ZrCuSiAs-type LaMnAsO, 4 GPa by DFT-PBEsol -> total magnetic moment per atom 0.0 μ_B/atom
FeCo₂Pd [P4mm, #99], biaxial ε_∥ = +2.4%, (110) plane by DFT-PBE -> total magnetic moment per atom 1.6 μ_B/atom
MoVSSe3 [P3m1], +2% biaxial strain in the (0001) plane, other dimensions held by PBE+D3(BJ) -> total magnetic moment per atom 0.1 μ_B/atom
Fe₃Co₄Ni [Amm2, #38] by revPBE -> total magnetic moment per atom 1.8 μ_B/atom
Cs₃YV₂O₈ [P3̄m1, #164] by DFT-r2SCAN -> total magnetic moment per atom 0.0 μ_B/atom
Mn₆GaSnC₂ [P4/mmm, #123] by DFT-PBEsol -> total magnetic moment per atom 0.7 μ_B/atom
L21 MnPd₂Sb by LDA (VWN) -> total magnetic moment per atom 1.1 μ_B/atom; vs observed: saturation moment per atom 1.1 μB (powder)
MnFeNi₂ [I4̄m2, #119] by DFT-PBE (remark: not the ground state) -> total magnetic moment per atom 1.8 μ_B/atom
L12 Pd3Fe [Pm-3m] by DFT-PBE -> total magnetic moment per atom 1.1 μ_B/atom; vs observed: saturation moment per atom 1.09 μB (experimental moment per formula unit)
LiFeS2 [C2/m] by r2SCAN+rVV10 -> total magnetic moment per atom 0.0 μ_B/atom
La₃Ti₂FeO₉ [P4/mmm, #123] by DFT-PBEsol (remark: doubtful) -> total magnetic moment per atom 0.1 μ_B/atom
HfNbTi2O8 [Pmmm], +2% biaxial strain in the (100) plane by DFT-PBE -> total magnetic moment per atom 0.0 μ_B/atom
InVP₂Cl₂ [Pm, #6], biaxial ε_∥ = -0.5%, (100) plane by DFT (LDA) -> total magnetic moment per atom 0.3 μ_B/atom
Fe₂NF₂Cl [Pmmm, #47] by DFT-PBEsol (remark: not the ground state) -> total magnetic moment per atom 0.7 μ_B/atom
MnPtNi₂ [Pmm2, #25], biaxial ε_∥ = +2%, (001) plane by DFT (LDA) -> total magnetic moment per atom 1.3 μ_B/atom
hexagonal gadolinium oxide, biaxial ε_∥ = +1%, (0001) plane by WC+U -> total magnetic moment per atom 2.8 μ_B/atom
titanium nickel tin (TiNiSn) [F4̄3m, #216], at the lattice parameters of HfNiSn by WC -> total magnetic moment per atom 0.0 μ_B/atom
CoPtNi₂ [Pmmm, #47] by DFT-r2SCAN -> total magnetic moment per atom 0.9 μ_B/atom
MoPdSi [F-43m] by DFT-r2SCAN -> total magnetic moment per atom 0.7 μ_B/atom
CoVO₃F₂ [Cmcm, #63] by DFT-r2SCAN -> total magnetic moment per atom 0.6 μ_B/atom
V₃Pb₂O₉ [Cc, #9] by PBE+U -> total magnetic moment per atom 0.1 μ_B/atom
CdCuO₂ [R3m, #160], uniaxially strained by +0.5% along [0001] by DFT-PBE -> total magnetic moment per atom 0.1 μ_B/atom
FeCoNi₂ [F4̄3m, #216] by vdW-DF-C09 -> total magnetic moment per atom 1.4 μ_B/atom
Cs₂NaCrF₆ [Fm3̄m, #225] by BLYP -> total magnetic moment per atom 0.3 μ_B/atom
MoFe₂B₄ [Immm, #71], ε = +1.5% along [001], all other strain components zero by LAK (remark: doubtful: the cells may be in different spin or electronic states, so their differences needn't come from the stated change) -> total magnetic moment per atom 0.6 μ_B/atom
MoFeCo₂P₂ [P6̄2m, #189], uniaxially strained by +3% along [0001] by DFT (LDA) -> total magnetic moment per atom 0.4 μ_B/atom
Ni2BO3F [Pnma] by DFT-r2SCAN -> total magnetic moment per atom 0.0 μ_B/atom
CdMnTe₂ [I4̄2d, #122] by DFT-PBEsol (remark: not the ground state) -> total magnetic moment per atom 1.2 μ_B/atom
MnCoNi₂ [Pmmm, #47], uniaxially strained by -1% along [100] by DFT-PBEsol -> total magnetic moment per atom 0.0 μ_B/atom
L10 NiFe [P4/mmm], +1.6% uniaxial strain along [001], other dimensions held by DFT-PBEsol -> total magnetic moment per atom 1.6 μ_B/atom; vs observed: unstrained NiFe (alloy, Fm-3m): saturation moment per atom 1.64 μB (magnetic induction)
CuGaSn2O6 [Pmm2] by DFT-r2SCAN -> total magnetic moment per atom 0.0 μ_B/atom
MnFe₂Ni₉ [Cmmm, #65] by LAK -> total magnetic moment per atom 1.4 μ_B/atom